First-principles data

DFT-PBE gives BiCuNiMn₂Sb (P4̄m2) (2 + 2 superlattice) (remark: doubtful: it includes the strain energy of another functional's geometry) a formation energy of 0.15 eV/atom. SCAN predicts that face-centered cubic Ag (remark: doubtful) has a density of states within about 0.4 eV of the Fermi level of 0.255 states/eV per atom. PBE+D3(BJ) predicts that MoWS₄ (P6̄m2) has a calculated band gap of 0.82 eV. Experimentally, MoWS4 (alloy, P63/mmc) has a band gap of 1.4 eV (photoluminescence at ambient conditions). r²SCAN+D3(BJ) gives GeS₂ (Ibam) a density of 2.930 g/cm³, a mean distance to the nearest neighbour of 2.227 Å, a lattice constant a of 5.939 Å, a lattice constant b of 8.915 Å, a lattice constant c of 5.855 Å and a mean distance from Ge to its 4 nearest neighbours of 2.227 Å. Experimentally, GeS2 (phase not stated) has a density of 2.94 g/cm³ (287 K). DFT (r2SCAN) predicts that MoTiSiGe (P6̄m2) (2 + 2 superlattice) has a density of 6.573 g/cm³, a mean distance to the nearest neighbour of 2.582 Å, a lattice constant a of 3.021 Å, a lattice constant c of 15.64 Å, a mean distance from Ge to its 12 nearest neighbours of 2.842 Å and a mean distance from Si to its 12 nearest neighbours of 2.799 Å. DFT-PBEsol predicts that MnFeB₂ (Pmc2₁) has a formation energy of -0.49 eV/atom. DFT-PBEsol gives Al₂InN₂Sb (Imm2) a density of states within about 0.4 eV of the Fermi level of 0.179 states/eV per atom. DFT-PBE predicts that VTa (Cmmm) (1 + 1 superlattice) has a density of states within about 0.4 eV of the Fermi level of 1.547 states/eV per atom, a Drude plasma energy (mean over directions) of 7.558 eV and a resistivity times mean free path, ρλ (mean over directions) of 4.106 10⁻¹⁶ Ω m². PET-MAD-S 1.6 (machine-learned potential) gives HfPdCdZn (Pmmm) a shear modulus (Hill average) of 37.04 GPa, a Young's modulus (Hill average) of 100.4 GPa, a highest zone-centre vibration of the computed cell of 186.4 cm⁻¹, a Poisson's ratio (Hill average) of 0.356, a longitudinal speed of sound in a polycrystal of 3.885 km/s and a transverse speed of sound in a polycrystal of 1.839 km/s. DFT-PBE predicts that Mo2W2SeTe7 (Pm) (1 + 1 superlattice) (remark: doubtful) has a mean electron effective mass of 0.55 m_e. DFT (LDA) predicts that a sheet of InGaSTe (two layers, parallel, S over Ga) (remark: doubtful) has an electron affinity of 4.13 eV. DFT-PBEsol predicts that AgNaTe (P4/nmm) has a hole mass (harmonic mean over directions) of 0.155 m_e, a shear modulus (Hill average) of 12.97 GPa, a Young's modulus (Hill average) of 34.40 GPa, an elastic constant C11 of 64.26 GPa, an elastic constant C12 of 10.61 GPa and an elastic constant C13 of 24.22 GPa. DFT-PBEsol gives SnGeS₂ (Cmc2₁) a hole mass (harmonic mean over directions) of 0.330 m_e. DFT (LDA) predicts that cubic BaCl₂ has a bulk modulus of 40 GPa. Measurements on BaCl2 (Pnma) find a bulk modulus of 47.2 GPa. HSE06@PBE predicts that a nanosheet of InS (two layers, turned 180°, S over a hollow) has an ionization energy of 6.52 eV. DFT (LDA) predicts that a nanosheet of MoS₂ (two layers, turned 180°, S over S) has a calculated smallest direct gap of 1.792 eV.